First-principles data

LiAlSb (space group P-3m1) | r2SCAN+rVV10 | volume: 24 Å³/atom
HfZrTc4 (space group F-43m) | isotropic Eliashberg theory in PBEsol | superconducting temperature by isotropic Eliashberg theory: 16.7 K
Ba(NO2)Cl (space group Pmmn) | r2SCAN+rVV10 | density: 3.90 g/cm³ | energy above competing phases: 112 meV/atom | cohesive energy: 4.53 eV/atom
Ga9As7S2Cl2 (space group Imm2), temperature: 300, bands: hse06, carriers: electrons, doping: 19 | r2SCAN's bands fitted to HSE06's (with spin-orbit coupling) | band gap of the bands used, in HSE06 with spin-orbit coupling: 1.44 eV
ScGaO3 (space group C2/m) | an optimally tuned hybrid with spin-orbit coupling | computed band gap: 6.3 eV
CsPbCl2F (space group Amm2) | r2SCAN+rVV10 | density: 4.71 g/cm³ | energy above competing phases: 72 meV/atom | cohesive energy: 3.60 eV/atom
BiSbOS2 (space group P2_1/m) | r2SCAN+rVV10 | magnetic moment: 0.0 μB/atom
TaRh2B2 (space group P31) | PBEsol | formation energy: -0.6 eV/atom
LiGeI3 (space group R3c) | r2SCAN+rVV10 | magnetic moment: 0.0 μB/atom
Cs2Sn2S5 (space group P-43m), gap: G0W0, wavelength: 589, thickness: 500 | G0W0 from r2SCAN | computed band gap by G0W0 to which the spectrum is moved: 4.04 eV
Ag2CdTiS4 (space group I-4) | HSE06 | computed least direct gap: 2.53 eV
Tl2MgCl2 (space group P-3m1) | r2SCAN+rVV10 | spin polarisation of the current, negative for the minority spin: 0.0 % | root-mean-square Fermi velocity: 8.69 10⁵ m/s | lowest plasma frequency of any direction: 0.25 eV | resistivity times mean free path: 18.5 10⁻¹⁶ Ω m² | resistivity times mean free path, along the best axis: 12.4 10⁻¹⁶ Ω m² | highest plasma frequency of any direction: 6.20 eV
LiTiPd2 (space group Fm-3m) | PBEsol | formation energy: -0.5 eV/atom
Ca2Ni2GaC (space group Immm) | r2SCAN | magnetic moment: 0.0 μB/atom
HgPd2Se3 (space group R-3m) | r2SCAN+rVV10 | volume: 24 Å³/atom
CaZnSn (space group P6_3mc) | r2SCAN | volume: 24 Å³/atom [measured: volume 23.86 Å³/atom (diffraction)]